DFT results

PtSSe (space group C2/m, #12), +1.2% biaxial strain in the (100) plane; r2SCAN+D3(BJ); longest distance from Se to its first shell of neighbours: 2.518 Å; strain normal to the (100) plane: -1.040 %
AgInSeTe (space group R3m); GGA-PBEsol (remark: without LO-TO splitting); highest zone-center phonon: 228 cm⁻¹
Rb2LiIrI6 (space group P-3m1), at 4 GPa; PET-OMAD-S (machine-learned potential); lowest optical phonon at the zone centre (negative if imaginary): -29.89 cm⁻¹
Hg$_{2}$SeS (space group C2/m, #12); HSE; formation energy: -0.2 eV per atom
LiYTe$_{2}$ (space group I4$_{1}$/amd, #141); DFT-LDA; formation energy: -1.3 eV per atom
TlAlS$_{2}$ (space group I4/mcm, #140); HSE (remark: without LO-TO splitting); highest zone-center phonon: 501 cm⁻¹
ScRh$_{2}$NiB (space group P4/mmm, #123), +1.5% biaxial strain in the (110) plane; r²SCAN; lowest optical phonon at the zone centre (negative if imaginary): 97.35 cm⁻¹
PbGe$_{5}$ (space group P$\bar{4}$m2, #115); HSE; volume: 26 Å³ per atom
ZnSe, -1.5% uniaxial strain along [111]; GAM; volume: 25 Å³ per atom; vs experiment: unstrained ZnSe (F-43m): volume 22.76 Å³/atom (diffraction)
ZrSe$_{2}$ (space group R$\bar{3}$m, #166), at 1 GPa; r2SCAN0; theoretical smallest direct gap: 2.715 eV; vs experiment: ZrSe2 (P-3m1) at ambient pressure: smallest direct gap 1.61 eV
Sr$_{2}$PdIn$_{3}$ (space group Cm, #8); HSE; density of states within about 0.2 eV of the Fermi level: 0.273 states/eV per atom
SnGeBi$_{2}$Te$_{5}$ (space group R3m, #160); rVV10; volume: 35 Å³ per atom
Be$_{2}$Cd$_{3}$STe$_{4}$ (space group Imm2, #44); HSE; mean distance from Cd to its nearest neighbour: 2.737 Å
Au$_{3}$SbSe$_{4}$ (space group I$\bar{4}$2m, #121); vdW-DF2; density of states within about 0.4 eV of the Fermi level: 0.647 states/eV per atom
SrBi$_{2}$O$_{6}$ (space group P$\bar{3}$1m, #162), +4.5% biaxial strain in the (10-10) plane; vdW-DF-cx; theoretical smallest direct gap: 0.980 eV
Sc3RuAg2 (space group P4/mmm); PET-OMat-S (machine-learned potential) (remark: without LO-TO splitting); highest zone-center phonon: 285 cm⁻¹
Sr2Au2MgO2Se2 (space group I4/mmm); MACE-MPA-0+D3(BJ) (machine-learned potential); shear modulus (Hill average): 34.86 GPa; Young's modulus (Hill average): 91.93 GPa; elastic constant C11: 147.4 GPa; elastic constant C12: 73.27 GPa; elastic constant C13: 53.16 GPa; elastic constant C33: 116.9 GPa
Cu$_{3}$MoN$_{4}$ (space group Pmn2$_{1}$, #31); PET-OMat-S (machine-learned potential) (remark: without LO-TO splitting); highest zone-center phonon: 729 cm⁻¹
Ag$_{2}$ZnSiS$_{2}$Te$_{2}$ (space group C2, #5); HSE; volume: 25 Å³ per atom
Pt$_{4}$Pd (space group R$\bar{3}$m, #166); WC; density of states within about 0.2 eV of the Fermi level: 1.846 states/eV per atom
Hf$_{2}$TaCN (space group R3m, #160); r²SCAN; resistivity from phonons at 300 K (in the basal plane): 30.31 μΩ cm; resistivity from phonons at 300 K (along c): 19.11 μΩ cm; electron-phonon coupling constant λ: 0.274; electrons' mean free path at 300 K: 10.02 nm
Ba$_{2}$NiCuAs$_{2}$ (space group P$\bar{6}$m2, #187); GGA-PBEsol; Poisson's ratio (Hill average): 0.279; longitudinal speed of sound in a polycrystal: 4.117 km/s; transverse speed of sound in a polycrystal: 2.280 km/s; elastic Debye temperature: 263.6 K
CaCuGa$_{6}$ (space group P4/mmm, #123); GGA-PBEsol (remark: without LO-TO splitting); highest zone-center phonon: 261 cm⁻¹
YCuGa$_{5}$ (space group P4/mmm, #123); r²SCAN; density: 6.652 g/cm³; mean distance to the nearest neighbour: 2.654 Å; lattice constant a: 4.296 Å; lattice constant c: 6.779 Å; mean distance from the Ga site to its first shell of neighbours: 2.911 Å
BaNa$_{2}$Mg (space group Fm$\bar{3}$m, #225); PET-OMat-S (machine-learned potential) (remark: without LO-TO splitting); highest zone-center phonon: 133 cm⁻¹
ScPb$_{2}$TaO$_{6}$ (space group Amm2, #38); GGA-PBEsol; static dielectric constant: 52; vs experiment: PbSc0.5Ta0.5O3 (alloy): static permittivity 2000 (ceramic, 313 K, at 1 kHz, under 4 V/um bias)
CeSnO$_{4}$ (space group P4/mmm, #123), -4.5% biaxial strain in the (001) plane; rev-vdW-DF2; volume: 12 Å³ per atom
Sc$_{2}$NbSiO$_{7}$ (space group Cm, #8), on the lattice of Sc2NbVO7; PET-OMat-S (machine-learned potential); lowest optical phonon at the zone centre (negative if imaginary): 89.38 cm⁻¹
Co$_{2}$ZrGe$_{2}$ (space group I4/mmm, #139), +1.6% biaxial strain in the (110) plane; optB88-vdW; density of states within about 0.2 eV of the Fermi level: 0.654 states/eV per atom
YGaN$_{2}$ (space group I$\bar{4}$2d, #122); HSE12; theoretical band gap: 3.9 eV
Na$_{3}$AgTe (space group P6$_{3}$/m, #176); GGA-PBEsol; formation energy: -0.4 eV per atom
Y3NbRu4 (space group P4/mmm); r²SCAN; lattice constant a: 3.301 Å; lattice constant c: 13.59 Å; density: 8.565 g/cm³; mean distance to the nearest neighbour: 2.831 Å